Simulation summary

At the GGA-PBE level, NaH (Fm3̄m) shows a mean electronic relative permittivity of 3.153, a long-wavelength refractive index (mean over directions) of 1.776 and a birefringence (extraordinary less ordinary index) of 0.000. In experiments on NaH (Fm-3m), the refractive index is 1.47 (at 589 nm, 298 K).

According to GGA-PBEsol, zincblende BP (F4̄3m) (remark: doubtful) has a mean electronic relative permittivity of 9.310 and a long-wavelength refractive index (mean over directions) of 3.051. In the lab, BP (F-43m) shows an electronic permittivity of 8.2 (zinc-blende) and a refractive index of 3.

According to GGA-PBEsol, GaInS3 (R-3) (remark: doubtful) has a mean electronic relative permittivity of 10.28 and a long-wavelength refractive index (mean over directions) of 3.206.

According to DFT-LDA, Mg₂SiGeO₆ (R3) has a mean electronic relative permittivity of 3.353, a long-wavelength refractive index (mean over directions) of 1.831 and a birefringence (extraordinary less ordinary index) of -0.075.

According to GGA-PBEsol, Al₆P₂As₃Sb (Cm) has a mean electronic relative permittivity of 9.657 and a long-wavelength refractive index (mean over directions) of 3.108.

According to GGA-PBE, Ga₂Te₂S (Cc) (remark: doubtful) has a mean electronic relative permittivity of 8.968 and a long-wavelength refractive index (mean over directions) of 2.995.

According to r²SCAN, Sc₂AlIn₃N₆ (Cm) has a mean electronic relative permittivity of 6.223 and a long-wavelength refractive index (mean over directions) of 2.494.

At the GGA-PBE level, Sr₄H₄BrCl₃ (I4mm) shows a mean electronic relative permittivity of 3.597, a long-wavelength refractive index (mean over directions) of 1.897 and a birefringence (extraordinary less ordinary index) of -0.004.

According to GGA-PBE, NaAgN2O4 (Cm) has a mean electronic relative permittivity of 2.871 and a long-wavelength refractive index (mean over directions) of 1.694.

At the GGA-PBEsol level, ordered Cs₀.₂₅Rb₀.₇₅F (Pm3̄m) shows a mean electronic relative permittivity of 2.220, a long-wavelength refractive index (mean over directions) of 1.490 and a birefringence (extraordinary less ordinary index) of 0.000.

At the GGA-PBE level, BaSr2Ti2SnO9 (P3m1) shows a mean electronic relative permittivity of 5.464, a long-wavelength refractive index (mean over directions) of 2.337 and a birefringence (extraordinary less ordinary index) of -0.025.

At the GGA-PBEsol level, Na₃AgO (Pm3̄m) (remark: doubtful) shows a mean electronic relative permittivity of 9.822.

According to GGA-PBEsol, Sc₃GaB₅Al₃N₁₂ (P31m) has a mean electronic relative permittivity of 6.340, a long-wavelength refractive index (mean over directions) of 2.518 and a birefringence (extraordinary less ordinary index) of -0.115.

According to GGA-PBE, ordered Al₀.₅Ga₀.₅N (Cm) has a mean electronic relative permittivity of 5.157 and a long-wavelength refractive index (mean over directions) of 2.271. Experimentally, Al0.5Ga0.5N (alloy, P63mc) has an electronic permittivity of 4.4 (film, in the basal plane, infrared ellipsometry).

At the GGA-PBE level, Al₂GaP₃ (Cmc2₁) shows a mean electronic relative permittivity of 8.870 and a long-wavelength refractive index (mean over directions) of 2.978.

According to GGA-PBE, Rb₂TeBr₃Cl₃ (Fmm2) has a mean electronic relative permittivity of 4.164 and a long-wavelength refractive index (mean over directions) of 2.041.

At the GGA-PBE level, Sn₂ZrTiO₆ (P4mm) shows a mean electronic relative permittivity of 6.254 and a long-wavelength refractive index (mean over directions) of 2.501.

According to GGA-PBE, Li₂BiSbO₆ (R3) has a mean electronic relative permittivity of 4.301 and a long-wavelength refractive index (mean over directions) of 2.074.

At the GGA-PBEsol level, La₂YH₆F₃ (R3̄m) shows a mean electronic relative permittivity of 4.246.

According to r²SCAN, HfGeO4 (Cmmm) has a mean electronic relative permittivity of 4.320 and a long-wavelength refractive index (mean over directions) of 2.078.

At the GGA-PBE level, InBN₂ (P3m1) (remark: doubtful) shows a mean electronic relative permittivity of 8.578 and a long-wavelength refractive index (mean over directions) of 2.929.

At the GGA-PBE level, ordered Cd₀.₂₅Mg₀.₇₅Se (P4̄3m) shows a mean electronic relative permittivity of 5.208, a long-wavelength refractive index (mean over directions) of 2.282 and a birefringence (extraordinary less ordinary index) of 0.000.

According to DFT-LDA, rocksalt ZnO has a mean electronic relative permittivity of 5.396, a long-wavelength refractive index (mean over directions) of 2.323 and a birefringence (extraordinary less ordinary index) of 0.000. In the lab, ZnO (hexagonal, P63mc) shows a refractive index of 2.02 (anisotropic) and a size of the birefringence of 0.016 (at 589 nm). In the lab, ZnO (wurtzite, P63mc) shows an electronic permittivity of 3.7 (298 K).

At the GGA-PBEsol level, Na₃OBr (Pm3̄m) shows a mean electronic relative permittivity of 3.267, a long-wavelength refractive index (mean over directions) of 1.807 and a birefringence (extraordinary less ordinary index) of 0.000.